With r2SCAN, we obtain for ordered Hf0.5Ti0.5O2 (space group P2/c) a shear modulus μ of 86 GPa and a Young's modulus of 225 GPa.
Calculations on RuBeSi (space group I4mm) with r2SCAN yield a shear modulus μ of 183 GPa and a Young's modulus of 434 GPa.
Calculations on Ge4NbWN8 (space group Pmma) with r2SCAN yield a shear modulus μ of 75 GPa and a Young's modulus of 182 GPa.
Calculations on WNiB2 (space group C2/m) with r2SCAN yield a shear modulus μ of 162 GPa and a Young's modulus of 412 GPa.
With r2SCAN+rVV10, we obtain for CuAuAsP3 (space group P-1) a shear modulus μ of 32 GPa and a Young's modulus of 86 GPa.
Calculations on PbSnS3 (space group Pnma) with r2SCAN+rVV10 yield a shear modulus μ of 23 GPa and a Young's modulus of 57 GPa.
Calculations on Y7In3N2 (space group Cmmm) with r2SCAN yield a shear modulus μ of 52 GPa and a Young's modulus of 128 GPa.
With PBEsol, we obtain for Tc5Ge2As2 (space group C2/m) a shear modulus μ of 78 GPa and a Young's modulus of 204 GPa.
Calculations on MgBeSi2P4 (space group I-4) with r2SCAN yield a shear modulus μ of 52 GPa and a Young's modulus of 130 GPa.
With r2SCAN, we obtain for Ta2Ni4Pt (space group C2/m) a shear modulus μ of 88 GPa and a Young's modulus of 236 GPa.
Calculations on ReIrB (space group P63mc) with r2SCAN yield a shear modulus μ of 184 GPa and a Young's modulus of 471 GPa.
With r2SCAN, we obtain for ScZr3 (space group Pm-3m) a shear modulus μ of 35 GPa and a Young's modulus of 91 GPa.
Calculations on BaTiF6 (space group R-3m) with r2SCAN+rVV10 yield a shear modulus μ of 30 GPa and a Young's modulus of 77 GPa.
Calculations on Y5Ir2Si (space group I4/mcm) with r2SCAN yield a shear modulus μ of 24 GPa and a Young's modulus of 65 GPa.
Calculations on Ni2MnS3 (space group R-3c) with r2SCAN yield a shear modulus μ of 45 GPa and a Young's modulus of 118 GPa.
With r2SCAN, we obtain for La2NdGa3Al2O12 (space group I41/acd) a shear modulus μ of 89 GPa and a Young's modulus of 227 GPa.
With r2SCAN, we obtain for NiAs-type AlAs a shear modulus μ of 42 GPa and a Young's modulus of 110 GPa. As measured, AlAs (F-43m) has a shear modulus of 44 GPa and a Young's modulus of 116 GPa.
With r2SCAN, we obtain for Ba3Ir2O9 (space group P63/mmc) a shear modulus μ of 21 GPa and a Young's modulus of 56 GPa.
With r2SCAN, we obtain for Mg2FeH6 (space group Fm-3m) a shear modulus μ of 67 GPa and a Young's modulus of 159 GPa.
Calculations on Na4Cl (space group R-3m) with r2SCAN yield a shear modulus μ of 4 GPa and a Young's modulus of 11 GPa.
Calculations on Mg3Sb2 (space group Fdd2) with r2SCAN yield a shear modulus μ of 23 GPa and a Young's modulus of 57 GPa. Experimentally, Mg3Sb2 (P-3m1) has a shear modulus of 15.7 GPa (resonant ultrasound spectroscopy) and a Young's modulus of 41 GPa (approximate value).
With r2SCAN+rVV10, we obtain for BaZnSiS4 (space group Ama2) a shear modulus μ of 21 GPa and a Young's modulus of 53 GPa.
Calculations on Lu2GeO5 (space group C2/c) with r2SCAN yield a shear modulus μ of 55 GPa and a Young's modulus of 136 GPa.
With r2SCAN+rVV10, we obtain for MgAl2SiP4 (space group Pmn21) a shear modulus μ of 43 GPa and a Young's modulus of 110 GPa.